Formula	Symmetry	Case	expt.	Functional	Remark	Calculated energy gap [eV]
monoclinic MgMoO4 (magnesium molybdate)	C2/c	-	MgMoO4 (C2/m): band gap = 4.97 eV (single crystal, optical absorption edge)	TASK	-	3.62
orthorhombic InCl (indium(I) chloride)	Cmcm	-	-	HSE06@PBE	-	1.43
trigonal SrPtWO6	P312	-	-	PBE0	-	4.19
rhombohedral Pb3CdS2Se2	R3m	-4.5% [11-20] uniaxial strain	-	HSE	-	0.97
tetragonal ZnSc2Hf	P4/mmm	in the MgSc2Hf lattice	-	rVV10	-	0.00
BeNaAgSiSe4	I-4	-0.8% uniaxial strain along [110]	-	RS-DDH	-	2.79
hexagonal TaRuAl	P-62m	-	-	LDA	-	0.00
triclinic Zn2P2Se5S	P1	-	-	r2SCAN+D3(BJ)	-	1.81
monoclinic Si4GeSn3	P2	-1.2% [001] uniaxial strain	-	GGA-PBEsol	-	0.00
trigonal Cd3Hg3Se5Te	P3m1	-0.5% biaxial strain parallel to (10-10)	-	r²SCAN	-	0.00
rutile VO2	P42/mnm	at 2.5 GPa	VO2 (phase not stated) at ambient pressure: optical gap = 0.6 eV (threshold of d-d transitions, semiconducting phase, optical absorption)	HSE12s	doubtful	0.99
Mg2ZnO3	I4/mmm	at 4 GPa	-	HSE	-	4.42
orthorhombic perovskite barium titanate	-	under +2.25% shear between [001] and [010]	BaTiO3 (P4mm): band gap = 3.1 eV (undoped, approximate)	HISS	-	4.35
orthorhombic Tl3VO4 (thallium(I) orthovanadate)	Imm2	-0.75% [100] uniaxial strain	-	TASK	-	3.55
ScRhS	F-43m	-	-	WC	-	0.00
tetragonal CsCa4As3	P4/mmm	-	-	LDA	-	0.40
YB2	Cmcm	-	YB2 (phase not stated): band gap = 0 eV (metallic, no gap)	HSE	-	0.00
Ba6AlGaO10	I-42m	-	-	HSE	-	0.00
rhombohedral KInO2	R-3m	-	-	CAM-B3LYP	-	6.72
kesterite-type CZTS	-	+2.4% biaxial strain parallel to (001)	-	revPBE0	-	1.91
orthorhombic BaMnNiAs2	F222	-	-	vdW-DF-cx	-	0.00
monoclinic indium monoselenide	-	-	InSe (phase not stated): band gap = 1.3 eV (300 K)	r2SCAN+D3(BJ)	-	1.34
orthorhombic V3Pb	Cmcm	in the Ti3Pb lattice	unstrained V3Pb (A15, Pm-3n): band gap = 0 eV (a metal, no gap)	LDA	-	0.00
orthorhombic InZn	Pmmn	-	-	SG4	-	0.00
tetragonal Rb4SSe	P4/mmm	-	-	evGW@r2SCAN	-	4.16
tetragonal CdGa2O4 (cadmium gallate)	P-42m	biaxially strained by +2.4% in the (001) plane, cell otherwise fixed	unstrained CdGa2O4 (Fd-3m): band gap = 3.5 eV (powder, diffuse reflectance)	r2SCAN+D4	-	1.89
Ti3InB4	Pmmm	on the lattice of Sc3InB4	-	HSE	-	0.00
monoclinic ScSb3Se4Te2	Pm	-	-	LDA	-	0.33
perovskite potassium magnesium fluoride	-	under +2.25% shear between [001] and [110]	-	HSEsol	-	9.54
trigonal RbNaCdF6	P312	-	-	r2SCAN+D3(BJ)	-	0.00
orthorhombic MgCd3Te2S2	Fmm2	-	-	evGW@r2SCAN	-	2.09
α-lithium antimonide	-	-	band gap = 1.0 eV (α, Na3As type, thermal gap, approximate)	GGA-PBEsol	-	0.40